CsKI2 in P4/mmm
functional: r²SCAN+rVV10
pressure coefficient of the mean refractive index: 39.50 10⁻³ per GPa
maximum stress-optic coefficient: 33.1 per TPa
max. AOFM for longitudinal acoustic waves: 36.80 10⁻¹⁵ s³/kg
maximum Brillouin figure of merit n⁷p²/(ρv): 295.1 10⁻⁹ m² s/kg

trigonal Nb2O3F3 in P-3m1, #164
functional: r²SCAN+rVV10
max. atomic moment: 0.16 Bohr magnetons
μ0M: 0.05 T
spin polarization ratio at the Fermi energy (absolute value): 2 %
E(lowest non-FM order) − E(FM): 4 meV per magnetic atom

scheelite-type SrMoO4 in I4_1/a, #88
functional: r2SCAN
V/N: 14.6 Å³/atom
experimental value: volume = 14.55 Å³/atom (diffraction)

ScBeSi in P4/nmm
functional: r2SCAN
magnetic moment per atom: 0.00 μ_B/atom

tetragonal Ta3WOs in I4mm, #107, spin-orbit: if heavy
functional: the Boltzmann equation for a metal (r²SCAN, scaled by Ziman's formula, with PBEsol's spin-orbit correction)
r2SCAN Ziman electron-phonon resistivity at 77 K, SOC-corrected where applicable: 1.09 μΩ cm

rhombohedral LiGa6Si in R-3m, #166, temperature: 900, bands: hse06, carriers: holes, doping: 19
functional: perturbation theory (r²SCAN)
optical dielectric constant (AMSET input): 20.4

hexagonal LuScO3 in P6_3cm, #185
functional: PBE0
remark: without LO-TO splitting
top zone-centre optical mode: 718 1/cm

tetragonal Zn3GeP2Se2 in P-4m2, #115
functional: r²SCAN+rVV10
ΔEf: -0.53 eV atom⁻¹

tetragonal Ta9Co8CuGa2Ge7 in I-4m2, #119
functional: r2SCAN
ΔEf: -0.40 eV atom⁻¹

KInSb3P in Pnma, temperature: 300, doping: 19
functional: r²SCAN with spin-orbit coupling
conductivity mass of electrons (n = 10¹⁹ cm⁻³, T = 300 K): 0.44 mₑ
n-type PF_max (300 K, τ = 10 fs): 15.9 μW/(cm K²)
best-axis power factor S²σ at optimal electron doping at room temperature for a relaxation time of 10 fs: 29.8 μW/(cm K²)
conductivity mass of holes (p = 10¹⁹ cm⁻³, T = 300 K): 0.31 mₑ
p-type PF_max (300 K, τ = 10 fs): 5.6 μW/(cm K²)
(S²σ)_max for hole doping along the highest-PF axis (CRTA, τ = 10 fs, T = 300 K): 12.4 μW/(cm K²)

cubic Mo7Si in Pm-3, #200
functional: r2SCAN
ΔEf: -0.05 eV atom⁻¹

ThTe in Fm-3m
functional: r²SCAN+rVV10
spectral bandwidth of optical hyperbolicity: 0.00 eV
CIELAB chroma C*ab: 17
L* colour parameter: 69
colour coordinate a*: 16
b* color value (+ yellow, − blue): 6
minimum plasma frequency over polarization directions: 5.30 eV